{"compound": "YScPt4Zn6", "space_group": "Immm", "method": "HSEsol", "volume [Å³ per atom]": 16.3}
{"compound": "trigonal Mg1 S2 Zn1", "space_group": "P3m1, trigonal", "system": "under 2 GPa pressure", "method": "DFT-PBEsol", "volume [Å³ per atom]": 20.3}
{"compound": "C2HgN2Te2", "space_group": "P21/c", "method": "rVV10", "volume [Å³ per atom]": 25.8}
{"compound": "rhombohedral C1 Mg1 N2", "space_group": "R-3m, rhombohedral", "system": "-1% (0001) biaxial strain", "method": "WC", "volume [Å³ per atom]": 10.7}
{"compound": "orthorhombic Bi1 Cd1 In1 Mg1", "space_group": "Pmmm, orthorhombic", "system": "uniaxially strained by -2.4% along [001]", "method": "DFT-HSE06", "volume [Å³ per atom]": 25.5}
{"compound": "hexagonal Fe1 P1 V1", "space_group": "P6_3/mmc, hexagonal", "method": "DFT-PBEsol", "volume [Å³ per atom]": 11.0}
{"compound": "orthorhombic Co1 Mo1 W2", "space_group": "Ama2, orthorhombic", "method": "DFT-PBEsol", "volume [Å³ per atom]": 14.3}
{"compound": "Sr3TiAl2O9", "space_group": "P-3m1", "system": "+1% biaxial strain in the (0001) plane", "method": "MACE-MPA-0 (machine-learned potential)", "volume [Å³ per atom]": 11.8}
{"compound": "hexagonal Mo1 S4 W1", "space_group": "P-6m2, hexagonal", "system": "uniaxially strained by -2% along [11-20]", "method": "rev-vdW-DF2", "volume [Å³ per atom]": 17.8}
{"compound": "tetragonal Bi2 Br1 O4 Y1", "space_group": "P4/mmm, tetragonal", "method": "rev-vdW-DF2", "volume [Å³ per atom]": 17.4, "lab value": "volume = 17.10 Å³/atom (diffraction)"}
{"compound": "cubic Mo2 Ta1 Ti1", "space_group": "F-43m, cubic", "method": "DFT (LDA)", "volume [Å³ per atom]": 15.4}
{"compound": "cubic Mg1 Te1", "space_group": "F-43m, cubic", "system": "uniaxially strained by +2% along [001]", "method": "PBEsol+D3(BJ)-ATM", "volume [Å³ per atom]": 32.3, "lab value": "unstrained Mg1 Te1 (P63mc): volume = 33.00 Å³/atom (diffraction)"}
{"compound": "tetragonal Al1 P1 S4", "space_group": "I-4, tetragonal", "method": "DFT-PBEsol", "volume [Å³ per atom]": 21.9, "lab value": "Al1 P1 S4 (P222): volume = 23.99 Å³/atom (diffraction)"}
{"compound": "TaCu", "space_group": "Cmcm", "method": "DFT-r2SCAN", "volume [Å³ per atom]": 14.8}
{"compound": "monoclinic O1 Ra4 S3", "space_group": "C2/m, monoclinic", "method": "PET-MAD-S 1.6 (machine-learned potential)", "remark": "doubtful: it relaxed to a cell whose proportions differ from the given one's by over 8%", "volume [Å³ per atom]": 33.3}
{"compound": "trigonal La2 S3", "space_group": "P-3m1, trigonal", "method": "PET-MAD-S 1.6 (machine-learned potential)", "volume [Å³ per atom]": 27.0, "lab value": "La2 S3 (Pnma): volume = 25.78 Å³/atom (diffraction)"}